DFT results

compound & symmetry & case & functional & remark & calculated band gap [eV] & lab value \\
\hline
NaCl-type LuBi & - & - & PBEsol+SOC & - & 0.00 & band gap 0 eV (metallic, no gap) \\
Cd3Hg2S3Te2 & I-4m2 & - & HSE06 & - & 0.75 & - \\
V2NbIr3 & P4/mmm & - & HSEsol & - & 0.00 & - \\
Hf8Ru3Pd & P4/mmm & - & HSE06 & - & 0.00 & - \\
NbMo2Te6 & C2/m & - & MS-PBEl & - & 0.00 & - \\
PdGa2F8 & C2/m & - & HSE12s & doubtful: a missing or small moment may come from starting with too little spin, or none & 3.54 & - \\
Bi2O3 & P31c & - & MS1 & - & 1.60 & Bi2O3 (α, monoclinic, P21/c): band gap 2.8 eV \\
Cs2Ag2NiPdSe4 & Pmm2 & - & CAM-B3LYP & - & 2.86 & - \\
Y6PbGe3Si4 & P1 & - & HSE06 & - & 0.00 & - \\
Rb2CuAuCl2Br4 & I4/mmm & 1 GPa & GW (G0W0 from HSE06) & - & 1.08 & - \\
Nb2Ni & Fmmm & - & HISS & - & 0.00 & - \\
Hg4Zn4SeSTe6 & P1 & - & LDA & - & 0.00 & - \\
C7H5As & Pc & - & DD-PBE0 & - & 4.45 & - \\
NiAgPd2Sn2 & P3m1 & - & WC & - & 0.00 & - \\
perovskite YGaO3 & - & - & HSE06 & - & 5.76 & - \\
Ti2Nb2Cr6CoNi & P2/m & - & HSEsol & - & 0.00 & - \\
Cd2SnSSe2 & P-3m1 & - & HSE06 & doubtful & 0.21 & - \\
Sc4GaC2Pb & P-6m2 & - & PBEsol & - & 0.00 & - \\
Kr & Im-3m & - & MS1 & - & 8.11 & Kr (solid, Fm-3m): band gap 11.7 eV \\
CdBr2 & - & two-dimensional (2D) nanosheet, uniaxially strained in-plane by -1%, normal to a shortest lattice vector & HSE06 & - & 4.28 & - \\
XeF4 & I4/m & 8 GPa & DD-r2SCANH & - & 6.53 & - \\
MnRhNiZn & Pmmm & - & HSE06 & - & 0.00 & - \\
TaRhCu2Ni2 & Imm2 & - & HISS & - & 0.00 & - \\
Rb2KCu3P2 & R-3m & - & HSE06 & - & 2.13 & - \\
K2LiSb & Cmcm & - & PBEsol & - & 0.88 & - \\
TiTaGaC & P-3m1 & - & PBEsol & - & 0.00 & - \\
Al8PAs4Sb3 & R3m & - & HSE06 & - & 1.11 & - \\
ZrPtSe2Te2 & P-3m1 & - & HSE06 & - & 0.00 & - \\
Rb2TiWN4 & I-4 & - & PBEsol & - & 1.75 & - \\
MnSi2 & P4/mmm & - & r²SCAN & - & 0.00 & - \\
CI3F3Si & C2/m & - & r2SCAN+SOC & - & 3.30 & - \\
AgInSn & C2/m & -2% axial strain in the [001] direction & PBEsol & - & 0.00 & - \\